Simulation summary

* orthorhombic BaRa2I3F3 (Pmmn, #59): r2SCAN, of the electrons alone, at long wavelengths RI 1.850, optical anisotropy Δn 0.030
* Nowotny–Juza lithium zinc nitride: r2SCAN, of the electrons alone RI 2.544, optical anisotropy Δn 0.000
* monoclinic CsNbP2O8 (C2/m, #12): r2SCAN, of the electrons alone, at long wavelengths RI 1.726, optical anisotropy Δn 0.130
* trigonal SmSiBO5 (P3_1, #144): r2SCAN, of the electrons alone, at long wavelengths RI 1.798, optical anisotropy Δn 0.026
* CsTaO3 (Pm-3m): r2SCAN, of the electrons alone, at long wavelengths RI 2.390, optical anisotropy Δn 0.000
* BiGaO3 (R3c): r2SCAN, of the electrons alone RI 2.349, optical anisotropy Δn 0.066
* kyawthuite (bismuth antimonate): r2SCAN, of the electrons alone, at long wavelengths RI 2.230, optical anisotropy Δn 0.112
* tetragonal bismuth(III) oxybromide (P4/nmm, #129): r2SCAN, of the electrons alone, at long wavelengths RI 2.387, optical anisotropy Δn 0.427; vs measured: BiOBr (layered BiOBr, P4/nmm): refractive index 2.2 (nanostructure, at 1550 nm, in the basal plane, spectral ellipsometry)
* KMg2F5 (P-62m): r2SCAN, of the electrons alone, at long wavelengths RI 1.375, optical anisotropy Δn 0.004
* orthorhombic PbGeS3 (Pnma, #62): r2SCAN, of the electrons alone, at long wavelengths RI 3.170, optical anisotropy Δn 0.311
* rhombohedral sodium bismuth tetrafluoride (R-3m, #166): PBE, of the electrons alone RI 1.644, optical anisotropy Δn 0.053
* CsLuF4 (P21/c): r2SCAN, of the electrons alone, at long wavelengths RI 1.477, optical anisotropy Δn 0.008
* rhombohedral YAg3C6N6 (R-3m, #166): r2SCAN, of the electrons alone, at long wavelengths RI 1.526, optical anisotropy Δn 0.251
* rhombohedral AgCs2Cl (R-3m, #166): r2SCAN, of the electrons alone RI 1.860, optical anisotropy Δn 0.136
* tetragonal BeB2S4 (P4_2/m, #84): r2SCAN, of the electrons alone RI 1.807, optical anisotropy Δn 0.244
* ZrGeO4 (I41md): r2SCAN, of the electrons alone, at long wavelengths RI 2.134, optical anisotropy Δn 0.091
* monoclinic Pb2GeF8 (C2/m, #12): r2SCAN, of the electrons alone, at long wavelengths RI 1.635, optical anisotropy Δn 0.046
* NaLi2Sb (I-4m2): r2SCAN, of the electrons alone, at long wavelengths RI 2.848, optical anisotropy Δn 0.008
* cubic LuRb2CsF6 (Fm-3m, #225): r2SCAN, of the electrons alone, at long wavelengths RI 1.411, optical anisotropy Δn 0.000
* KTaO3 (Pm-3m): r2SCAN, of the electrons alone, at long wavelengths RI 2.216, optical anisotropy Δn 0.000; vs measured: refractive index 2.24 (cubic perovskite, at 633 nm, 298 K)
* monoclinic ReBiCs2O6 (Cm, #8): r2SCAN, of the electrons alone, at long wavelengths RI 1.734, optical anisotropy Δn 0.082
* monoclinic magnesium metaphosphate (C2, #5): r2SCAN, of the electrons alone, at long wavelengths RI 1.513, optical anisotropy Δn 0.022; vs measured: MgP2O6 (amorphous): refractive index 1.4974 (at 546.1 nm)
* tetragonal NbBaO2N (P4mm, #99): PBEsol, of the electrons alone, at long wavelengths RI 2.498, optical anisotropy Δn 0.069
* triclinic LaB2O4Cl (P-1, #2): r2SCAN, of the electrons alone, at long wavelengths RI 1.805, optical anisotropy Δn 0.055
* half-Heusler RhThSb: r2SCAN, of the electrons alone, at long wavelengths RI 4.240, optical anisotropy Δn 0.000
* beta-GaS (P63/mmc): r2SCAN, of the electrons alone RI 2.355, optical anisotropy Δn 0.408; vs measured: refractive index 2.715 (at 633 nm)
* trigonal W2LuTlO8 (P-3m1, #164): r2SCAN, of the electrons alone, at long wavelengths RI 1.762, optical anisotropy Δn 0.055
* rhombohedral LaBa2SbO6 (R-3, #148): PBEsol, of the electrons alone, at long wavelengths RI 2.100, optical anisotropy Δn 0.029
* monoclinic zinc iodate (P2_1, #4): r2SCAN, of the electrons alone, at long wavelengths RI 1.972, optical anisotropy Δn 0.158
* orthorhombic Be2Rb2Si2O7 (Pnn2, #34): r2SCAN, of the electrons alone, at long wavelengths RI 1.549, optical anisotropy Δn 0.016
* rhombohedral calcium carbonate (R32, #155): r2SCAN, of the electrons alone, at long wavelengths RI 1.614, optical anisotropy Δn 0.161; vs measured: CaCO3 (calcite): refractive index 1.658 (at 589 nm, one index of a birefringent crystal); CaCO3 (calcite, R-3c): size of the birefringence 0.17 (single crystal, visible light)
* orthorhombic caesium hexafluorohafnate (Amm2, #38): r2SCAN, of the electrons alone, at long wavelengths RI 1.514, optical anisotropy Δn 0.019